First-principles data

Task: estimate the HSE06@PBE result for In4Al2P3As3 in Pmm2 (-1% biaxial strain in the (001) plane).
Answer: calculated band gap 1.40 eV

Q: What does PBEsol give for Mg in Fm-3m?
A: The density of states N(E) averaged over approximately E_F ± 0.2 eV is 0.472 states/eV per atom, the mean Fermi velocity ⟨v_F⟩ is 11.42 10⁵ m/s, the polycrystalline shear modulus in the Voigt-Reuss-Hill approximation is 15.67 GPa, the Young's modulus E in the Hill approximation is 41.22 GPa, the elastic stiffness coefficient c11 is 47.25 GPa and the elastic stiffness coefficient c12 is 32.12 GPa.
In the lab, Mg (hcp, P63/mmc) shows a shear modulus of 17.2 GPa and a Young's modulus of 44 GPa (293 K).

Q: What does rigid-ion Morse (force field) give for orthorhombic tridymite (SiO2) in C2221?
A: The atomic volume is 15.2 Å³/atom.
In experiments on it, the volume is 15.08 Å³/atom (diffraction).

Task: estimate the PBE result for InCu7O4 in C2/m.
Answer: effective mass of electrons 0.16 m_e

Q: What does GW (G0W0@PBE) give for wurtzite LiF in P63mc?
A: The calculated band gap is 12.01 eV.
In the lab, LiF (Fm-3m) shows a band gap of 13.7 eV (single crystal, optical absorption).

Q: What does MACE-MPA-0 (machine-learned potential) give for ZrGeSi2O8 in Pm?
A: The lowest zone-center optical phonon frequency (negative if imaginary) is 144.9 cm⁻¹.

Q: What does PET-OMat-S (machine-learned potential) give for IrPt5GeSi5 in Pm?
A: The incompressibility is 175 GPa.

Task: estimate the r2SCAN result for Li2Zn in P6/mmm.
Answer: density of states N(E) averaged over approximately E_F ± 0.2 eV 0.349 states/eV per atom, mean Fermi velocity ⟨v_F⟩ 9.165 10⁵ m/s, polycrystalline shear modulus in the Voigt-Reuss-Hill approximation 18.81 GPa, Young's modulus E in the Hill approximation 47.16 GPa, elastic stiffness coefficient c11 63.83 GPa and elastic stiffness coefficient c12 15.59 GPa

Q: What does PBE give for TiWAl6 in C2/m (on the lattice of TiWGa6)?
A: The ⟨d_NN⟩ is 2.678 Å and the average Al-site bond length (12 nearest neighbors) is 2.812 Å.

Q: What does r2SCAN give for Sr2ZrNbO6 in P4/mmm?
A: The lattice constant a is 5.790 Å, the c lattice constant is 4.095 Å, the density ρ is 5.507 g/cc and the ⟨d_NN⟩ is 2.198 Å.

Task: estimate the PBEsol+D3(BJ) result for InGaAsSb in Pmm2 (+0.75% isotropic strain within the (010) plane).
Answer: E_strained − E_unstrained 0.893 meV atom⁻¹ and average of the two in-plane principal stresses (tension taken as positive) 0.840 GPa

Task: estimate the PET-OMAD-S (machine-learned potential) result for gamma-CuTi-type ZrAg (-1.5% equibiaxial strain in (100), other strain components zero).
Answer: E_strained − E_unstrained 6.473 meV atom⁻¹ and average of the two in-plane principal stresses (tension taken as positive) -3.723 GPa

Task: estimate the PET-OMat-S (machine-learned potential) result for CsGeClI2 in Pmmm (remark: without LO-TO splitting).
Answer: maximum zone-center phonon frequency (no LO-TO splitting) 131 cm⁻¹

Q: What does MACE-MPA-0 (machine-learned potential) give for Ca4Mg7Zn in Amm2 (remark: without LO-TO splitting)?
A: The maximum zone-center phonon frequency (no LO-TO splitting) is 259 cm⁻¹.

Task: estimate the LDA result for In2AlAs2Sb in P3m1 (at 2 GPa).
Answer: atomic volume 26.6 Å³/atom

Q: What does revPBE+D3 give for GaSBr in Pmmn?
A: The calculated band gap is 1.48 eV.

Q: What does PBEsol give for ordered Hf0.5Zr0.5N in P4/mmm?
A: The density of states N(E) averaged over approximately E_F ± 0.2 eV is 0.307 states/eV per atom, the mean Fermi velocity ⟨v_F⟩ is 10.16 10⁵ m/s, the polycrystalline shear modulus in the Voigt-Reuss-Hill approximation is 164.4 GPa, the Young's modulus E in the Hill approximation is 411.8 GPa, the elastic stiffness coefficient c11 is 488.9 GPa and the elastic stiffness coefficient c12 is 238.2 GPa.

Q: What does MACE-MPA-0 (machine-learned potential) give for MnFe2 in P-3m1 (-0.75% isotropic strain within the (0001) plane)?
A: The atomic volume is 10.9 Å³/atom.

Q: What does PBEsol give for a sheet of ordered GeS0.5Se0.5?
A: The lowest zone-center optical phonon frequency (negative if imaginary) is 74.91 cm⁻¹.

Q: What does r2SCAN give for Ni11Zn2O13 in Immm?
A: The total magnetic moment per atom is 0.08 μ_B/atom.

Task: estimate the WC result for wurtzite AlAs in P63mc.
Answer: calculated smallest direct gap 1.841 eV
In the lab, AlAs (zincblende, F-43m) shows a smallest direct gap of 3.14 eV (300 K, transmission).

Task: estimate the PBEsol result for ScLuO3 in P3m1 (under uniaxial strain of -1% in the [1-100] direction).
Answer: mean ε_trans 0.530 %

Q: What does PBE give for MnFePd2 in I-4m2 (remark: not the ground state)?
A: The density ρ is 9.284 g/cc, the ⟨d_NN⟩ is 2.688 Å, the lattice constant a is 3.801 Å, the c lattice constant is 8.012 Å and the average Pd-site bond length (12 nearest neighbors) is 2.737 Å.

Q: What does PBEsol give for calcite-type ScBO3 (+1.2% shear, axes [0001] and [1-100])?
A: The E_strained − E_unstrained is 0.347 meV atom⁻¹ and the shear stress σ_s is 0.932 GPa.

Q: What does LDA give for Mn2AuZn in P4/mmm?
A: The calculated band gap is 0.00 eV.

Task: estimate the optB88-vdW result for GeSc2Se2Te2 in Imm2.
Answer: E_form -1.03 eV/atom

Task: estimate the PBEsol result for δ-Al3Pd2.
Answer: density of states N(E) averaged over approximately E_F ± 0.2 eV 0.233 states/eV per atom, unscreened plasma energy averaged over polarisation directions 5.868 eV, unscreened plasma energy in the basal plane 6.243 eV, bare c-axis plasma frequency ω_p,c 5.034 eV, directionally averaged resistivity–mean free path product 13.99 10⁻¹⁶ Ω m² and in-plane ρλ product 12.43 10⁻¹⁶ Ω m²

Q: What does rigid-ion Morse (force field) give for BaSrZrTiO6 in Pmm2 (under uniaxial strain of -1.5% in the [001] direction) (remark: doubtful)?
A: The atomic volume is 13.4 Å³/atom.

Task: estimate the PBEsol result for Pb2ZrTiO6 in Pmm2.
Answer: E_form -2.45 eV/atom

Q: What does PBEsol give for PtCaO2 in R-3m?
A: The density of states N(E) averaged over approximately E_F ± 0.2 eV is 1.559 states/eV per atom, the mean Fermi velocity ⟨v_F⟩ is 1.774 10⁵ m/s, the unscreened plasma energy averaged over polarisation directions is 4.173 eV, the unscreened plasma energy in the basal plane is 4.336 eV, the bare c-axis plasma frequency ω_p,c is 3.827 eV and the directionally averaged resistivity–mean free path product is 8.808 10⁻¹⁶ Ω m².

Q: What does GFN1-xTB (tight binding) give for Ga6P5As in Pmm2?
A: The atomic volume is 22.7 Å³/atom.

Q: What does revPBE+D3(BJ) give for CsBiO3 in Pm-3m (-1.6% uniaxial strain along [001])?
A: The calculated band gap is 0.00 eV.